GGA-PBEsol gives Bi2S6Sr (P-31m, No. 162) (uniaxial [1-100] strain of +2%) a volume of 27.2 Å3/atom.
As measured, NNb (P-6m2) at ambient pressure has a volume of 10.44 Å³/atom (diffraction). PET-OMAD-S (machine-learned potential) gives WC-type NNb (P-6m2, No. 187) (under an applied pressure of 7.5 GPa) a volume of 10.4 Å3/atom.